Li2AgGe [Fm-3m, No. 225], (110) surface, 8.7 Å film by DFT-LDA -> work function Φ 3.31 eV
PtNiSi2 [Pmn21], (100) surface, 5.2 Å film by DFT-LDA -> work function Φ 4.81 eV
Cu2TlSe2 [I4/mmm, No. 139], (100) surface, 7.6 Å film by WC -> work function Φ 5.00 eV
CoCuAl [F-43m, No. 216], (110) surface, 9.7 Å film by DFT (PBEsol) -> work function Φ 4.49 eV
ScTaAl2 [Pmn21, No. 31], (100) surface, 3.8 Å film by DFT (PBE) -> work function Φ 3.82 eV
CrSe2, two-dimensional crystal by DFT-LDA -> work function Φ 5.64 eV
TiIrO4 [Cmmm], (100) surface, 6.4 Å film by DFT-LDA -> work function Φ 6.07 eV
tetragonal AgO, (001) surface, 4.6 Å film by LAK -> work function Φ 5.63 eV
HfTiSe2Te2 [Pm, No. 6], two-dimensional crystal, 2 layers by r2SCAN+D3(BJ) (remark: doubtful) -> work function Φ 5.02 eV
hcp La [P63/mmc], (10-10) surface, 12.7 Å film by revPBE+D3(BJ) -> work function Φ 2.90 eV; vs observed: La (phase not stated): work function 3.3 eV (thermionic)
B33 ZrNi [Cmcm], (110) surface, 6.3 Å film by PW91 -> work function Φ 2.30 eV
CoCuGaAs [Pmn21, No. 31], (010) surface, 11.5 Å film by r2SCAN meta-GGA -> work function Φ 4.58 eV
Ti4CN [I-4m2, No. 119], (100) surface, 8.3 Å film by DFT-LDA -> work function Φ 3.62 eV
γ-Ni, (111) surface, 10.0 Å film by DFT-LDA -> work function Φ 5.33 eV; vs observed: work function 5.35 eV (fcc, (111) face)
FeSi-type OsSi, (001) surface, 9.5 Å film by DFT (PBE) -> work function Φ 4.87 eV
BaZn2Ga2 [P4/nmm, No. 129], (100) surface, 4.5 Å film by DFT (PBE) -> work function Φ 3.09 eV
Ti3CN2 [Cmmm, No. 65], (010) surface, 19.1 Å film by r2SCAN meta-GGA -> work function Φ 3.32 eV
TiSnSe4 [P2/m, No. 10], two-dimensional crystal, 2 layers by DFT (PBEsol) -> work function Φ 5.73 eV
BO2N [Pmm2, No. 25], two-dimensional crystal, 2 layers by PBE+D3(BJ) (remark: doubtful) -> work function Φ 7.54 eV
Ru2PSb [Pmn21], (100) surface, 7.9 Å film by r2SCAN meta-GGA -> work function Φ 4.77 eV
nickeline (NiAs), (11-20) surface, 7.3 Å film by DFT (PBEsol) -> work function Φ 5.00 eV
4H-Cu [P63/mmc], (0001) surface, 18.7 Å film by DFT (PBEsol) (remark: doubtful: the k-mesh, or the interpolation on it, may be too coarse) -> work function Φ 4.98 eV; vs observed: Cu (Fm-3m): work function 4.7 eV (approximate value, photoelectric)
NiAsSe [P213, No. 198], (001) surface, 11.8 Å film by DFT (PBE) -> work function Φ 4.84 eV
L12 Ni3Fe [Pm-3m], (111) surface, 8.1 Å film by DFT (PBEsol) -> work function Φ 5.18 eV
3R-NbS2 [R3m, No. 160], two-dimensional crystal, 2 layers by PBE+D3(BJ) -> work function Φ 6.09 eV
ZrSiSe [P4/nmm], (100) surface, 5.4 Å film by DFT (PBEsol) -> work function Φ 4.48 eV
Mo, slab cut parallel to the (001) plane, about 11 Å thick by r2SCAN meta-GGA -> work function Φ 3.84 eV
ordered Zr0.5Ti0.5N [P-6m2, No. 187], (11-20) surface, 7.6 Å film by DFT (PBEsol) -> work function Φ 3.65 eV
PbSrNb2O6 [I-42m, No. 121], (100) surface, 11.5 Å film by r2SCAN meta-GGA -> work function Φ 3.11 eV
rutile VO2 [P42/mnm], (001) surface, 4.3 Å film by DFT-LDA -> work function Φ 5.35 eV; vs observed: VO2 (P21/c): work function 4.81 eV
TaTe4 [P4/mcc, No. 124], (110) surface, 18.8 Å film by DFT (PBEsol) -> work function Φ 4.01 eV
B31 MnP, (001) surface, 11.7 Å film by DFT-LDA -> work function Φ 5.13 eV